Calculated properties

AgCuZn4 in C2/m, monoclinic / DFT-r2SCAN / cell volume per atom 14.0 Å3/atom
Na2ZnSnSe4 in I-42m, at 4 GPa / MACE-MPA-0 (machine-learned potential) / cell volume per atom 22.6 Å3/atom
gallium sesquisulfide (Ga2S3) in R-3c, rhombohedral / PET-OMAD-S (machine-learned potential) / cell volume per atom 18.0 Å3/atom; vs experiment: Ga2S3 (Cc): volume 21.34 Å³/atom (294 K, diffraction)
Bi5CN4 in I4/m, tetragonal / DFT-r2SCAN (remark: doubtful: it relaxed to a cell whose proportions differ from the given one's by over 8%) / cell volume per atom 18.0 Å3/atom
Na2PtS2 in Immm, orthorhombic / DFT-r2SCAN / cell volume per atom 19.8 Å3/atom
Mg2LaBiO6 in R3, rhombohedral / DFT-PBEsol / cell volume per atom 12.6 Å3/atom
Mn2Co3Sn in P-3m1, trigonal / MACE-MPA-0 (machine-learned potential) / cell volume per atom 12.9 Å3/atom
BaPbUCoO6 in I-4m2, tetragonal / PBEsol+U (remark: doubtful) / cell volume per atom 14.1 Å3/atom
Nb6FeRh in Pm-3 / DFT-HSE06 / cell volume per atom 16.3 Å3/atom
ScRuZn5 in P4/mmm, tetragonal, +2.4% biaxial strain in the (001) plane / MACE-MPA-0 (machine-learned potential) (remark: doubtful: it relaxed to a cell whose proportions differ from the given one's by over 8%) / cell volume per atom 17.5 Å3/atom
Ti4NbW3Cu4 in P-1, at 2.5 GPa / DFT-r2SCAN / cell volume per atom 14.6 Å3/atom
Cd5Se4Te in R3m, rhombohedral, -0.5% biaxial strain in the (11-20) plane / DFT-HSE06 / cell volume per atom 30.0 Å3/atom
In8AlGaP6Sb4 in C2 / DFT-PBEsol / cell volume per atom 27.7 Å3/atom
Sr2Pt4Si3 in I-4m2, tetragonal / DFT (LDA) / cell volume per atom 18.6 Å3/atom
zinc telluride (ZnTe) in P4_2/mnm, tetragonal / DFT-PBEsol / cell volume per atom 29.3 Å3/atom; vs experiment: ZnTe (F-43m): volume 28.22 Å³/atom (diffraction)
V3CoNi3Si5 in R3m, rhombohedral / DFT-PBEsol / cell volume per atom 13.2 Å3/atom
SnPb3O6 in R3, rhombohedral / r²SCAN+rVV10 / cell volume per atom 16.6 Å3/atom
Li2Cd2PSb in R3m, rhombohedral / PET-OMat-S (machine-learned potential) / cell volume per atom 22.3 Å3/atom
WGa8 in I4/mmm / HSEsol / cell volume per atom 16.1 Å3/atom
Na2ScTiO4 in P2/m, monoclinic / DFT-PBEsol / cell volume per atom 11.1 Å3/atom
1T-vanadium disulfide / rev-vdW-DF2 / cell volume per atom 16.7 Å3/atom
VPd5Te in P4/mmm, tetragonal / MACE-MPA-0 (machine-learned potential) / cell volume per atom 17.0 Å3/atom
Al2H2FBr3 in P3m1, trigonal / HSE06+D3 / cell volume per atom 15.7 Å3/atom
C2N2Se3 in Pnma, orthorhombic / PET-OMAD-S+D3(BJ) (machine-learned potential) / cell volume per atom 18.9 Å3/atom; vs experiment: volume 21.99 Å³/atom (diffraction)